Calculated properties

At the r2SCAN level, purple gold (AuAl₂) shows a length of lattice vector a of 6.005 Å, a volumetric mass density of 7.697 g/cc, a ⟨dNN⟩ of 2.600 Å, a shortest Al–X distance (X in the first shell) of 2.600 Å and a maximum distance from Al to its first-shell neighbors of 2.600 Å. Measurements on it find a = 6 Å (fluorite, 298 K) and a density of 7.71 g/cm³ (fcc, X-ray density from lattice constant).
At the HSE06 level, orthorhombic Cu₂TiSe₂Te (space group #44) (-1.5% biaxial strain in the (001) plane) shows a length of lattice vector a of 4.039 Å, a cell length b of 11.63 Å, a c-axis lattice parameter of 5.992 Å, a volumetric mass density of 5.434 g/cc, a ⟨dNN⟩ of 2.423 Å and a shortest Cu–X distance (X in the first shell) of 2.424 Å.
According to HSE06+D3, cubic Kr (krypton) (space group #225) has a length of lattice vector a of 6.021 Å, a volumetric mass density of 2.550 g/cc, a ⟨dNN⟩ of 4.257 Å, a shortest Kr–X distance (X in the first shell) of 4.257 Å and a maximum distance from Kr to its first-shell neighbors of 4.257 Å. Measurements on it find a = 5.706 Å (fcc). Measurements on Kr (solid, Fm-3m) find a density of 2823 kg/m³, or 2.823 g/cm³ (solid at melting point).
At the HSE06+D3 level, monoclinic C₄H₁₂Cl₂PtS₂ (space group #14) (at 0.5 GPa) shows a length of lattice vector a of 8.254 Å, a cell length b of 5.904 Å, a c-axis lattice parameter of 11.10 Å, a volumetric mass density of 2.756 g/cc, a ⟨dNN⟩ of 1.327 Å and a shortest C–X distance (X in the first shell) of 1.086 Å. Experiment gives C4H12Cl2PtS2 (P21/c) a = 8.464 Å (single crystal, 295 K, single-crystal X-ray diffraction, on the paper's own axes).
At the r2SCAN level, Ca2PdAu3In2 (space group P3m1) (at 2 GPa) shows a length of lattice vector a of 4.662 Å, a c-axis lattice parameter of 9.043 Å, a volumetric mass density of 9.826 g/cc, a ⟨dNN⟩ of 2.851 Å, a shortest Ca–X distance (X in the first shell) of 2.975 Å and a maximum distance from Ca to its first-shell neighbors of 3.506 Å.
At the r2SCAN level, trigonal Ir₃AgCu₂ (space group #156) shows a length of lattice vector a of 2.704 Å, a c-axis lattice parameter of 13.24 Å, a volumetric mass density of 16.07 g/cc, a ⟨dNN⟩ of 2.609 Å, a shortest Cu–X distance (X in the first shell) of 2.506 Å and a maximum distance from Cu to its first-shell neighbors of 2.704 Å.
According to r2SCAN, monoclinic HfZr₂VN₄ (space group #5) (no spin) has a length of lattice vector a of 6.343 Å, a cell length b of 12.63 Å, a c-axis lattice parameter of 5.495 Å, a volumetric mass density of 8.641 g/cc and a ⟨dNN⟩ of 2.179 Å.
At the HSE06 level, monoclinic Mg₄CdZnS₆ (space group #10) shows a length of lattice vector a of 6.408 Å, a cell length b of 3.695 Å, a c-axis lattice parameter of 9.039 Å, a volumetric mass density of 3.626 g/cc, a ⟨dNN⟩ of 2.593 Å and a β (conventional cell) of 90.05 degrees.
According to r2SCAN, orthorhombic MnPt₄Zn₃ (space group #47) has a length of lattice vector a of 3.506 Å, a cell length b of 4.052 Å, a c-axis lattice parameter of 8.078 Å, a volumetric mass density of 14.92 g/cc and a ⟨dNN⟩ of 2.670 Å.
At the HSE06 level, Cu2ZnSiSe4 (space group Pmn21) shows a length of lattice vector a of 7.770 Å, a cell length b of 6.830 Å, a c-axis lattice parameter of 6.480 Å, a volumetric mass density of 5.181 g/cc, a ⟨dNN⟩ of 2.342 Å and a shortest Zn–X distance (X in the first shell) of 2.446 Å. In the lab, it shows a = 7.83, b = 6.737, c = 6.449 Å (295 K, X-ray powder diffraction, on the paper's own axes) and a density of 5.25 g/cm³ (orthorhombic wurtz-stannite, calculated from X-ray cell).
According to PBEsol, trigonal CeAg₃Sb₂ (space group #164) has a length of lattice vector a of 4.603 Å, a c-axis lattice parameter of 7.223 Å, a volumetric mass density of 8.861 g/cc and a ⟨dNN⟩ of 2.855 Å.
At the r2SCAN level, rhombohedral C₄Si (space group #160) (+2.4% uniaxial strain along [0001]) shows a length of lattice vector a of 2.763 Å, a c-axis lattice parameter of 35.07 Å, a volumetric mass density of 3.272 g/cc, a ⟨dNN⟩ of 1.626 Å, a shortest Si–X distance (X in the first shell) of 1.768 Å and a maximum distance from Si to its first-shell neighbors of 1.945 Å.
At the r2SCAN level, RuPt4NiSi4 (space group Amm2) (+1% uniaxial strain along [100]) shows a length of lattice vector a of 7.419 Å, a cell length b of 3.162 Å, a c-axis lattice parameter of 12.18 Å, a volumetric mass density of 12.23 g/cc, a ⟨dNN⟩ of 2.436 Å and a shortest Ru–X distance (X in the first shell) of 2.376 Å.
At the r2SCAN level, triclinic Sb₄Ta₂O₁₁ (space group #2) (+3% biaxial strain in the (001) plane) shows a length of lattice vector a of 6.863 Å, a cell length b of 7.781 Å, a c-axis lattice parameter of 9.916 Å, a volumetric mass density of 6.542 g/cc, a ⟨dNN⟩ of 1.961 Å and a shortest Sb–X distance (X in the first shell) of 1.976 Å.
At the PBEsol level, monoclinic Ba₂BiTaO₆ shows a length of lattice vector a of 10.39 Å, a cell length b of 6.010 Å, a c-axis lattice parameter of 6.089 Å, a volumetric mass density of 8.130 g/cc, a ⟨dNN⟩ of 2.161 Å and a β (conventional cell) of 125.2 degrees.
At the r2SCAN level, orthorhombic Nb₃W₂Mo₃ (space group #71) (-2% biaxial strain in the (001) plane) shows a length of lattice vector a of 3.138 Å, a cell length b of 4.425 Å, a c-axis lattice parameter of 18.57 Å, a volumetric mass density of 12.03 g/cc, a ⟨dNN⟩ of 2.713 Å and a shortest Nb–X distance (X in the first shell) of 2.712 Å.